DFT results

DFT-r2SCAN run on Hf3Si3N8 (C2) finished: V/N = 12 Å^3/atom
revPBE run on L12 Cu3Au (Pm-3m) finished: ΔH_f = -0.1 eV/atom [lab value: formation enthalpy -0.074 eV/atom (320 K)]
DFT-PBEsol run on TaNbN (P4/nmm), (110) biaxial strain, ε = -1% finished: V/N = 13 Å^3/atom
DFT-r2SCAN run on TiNbRu2 (P4/mmm), -2.25% uniaxial deformation along [110] finished: calculated energy gap = 0.0 eV
DFT (LDA) run on Ru3CoAl6 (P3m1) finished: DOS within ~0.2 eV of E_F = 0.501 states/eV per atom
vdW-DF-C09 run on SnSiO4 (Pmn21) finished: electron effective mass = 0.28 m_e
SevenNet-0 (machine-learned potential) run on CaMgSnO4 (I4mm) finished: V/N = 14 Å^3/atom
DFT-PBE run on Ho2NiAs2 (P63/mmc) finished: lattice parameter along the a axis = 4.087 angstrom, lattice parameter c = 14.16 angstrom
DFT-PBE run on Ni2Cr3CGe3 (P63/mcm) finished: ΔH_f = -0.1 eV/atom
DFT-PBE run on Na2TaNbO6 (R3) finished: ΔH_f = -2.6 eV/atom
DFT (LDA) run on LaGeSn (I-4m2) finished: V/N = 26 Å^3/atom
PW91 run on TaNb4N5 (P-6m2), (0001) biaxial strain, ε = +1.5% finished: DOS within ~0.2 eV of E_F = 0.115 states/eV per atom
LAK run on CuGaSiO4 (C2/m) (remark: doubtful) finished: hole effective mass (harmonic mean over directions) = 3.528 m_e
DFT-PBE run on GaAlO3 (Pmn21), +1% biaxial (001) strain at constant perpendicular cell length finished: electron effective mass = 0.37 m_e
SevenNet-0+D3(BJ) (machine-learned potential) run on Si2GeO6 (C222) finished: V/N = 15 Å^3/atom
PBEsol+D3(BJ) run on In4Se3S (P3m1), -1% biaxial strain in the (0001) plane finished: calculated energy gap = 0.5 eV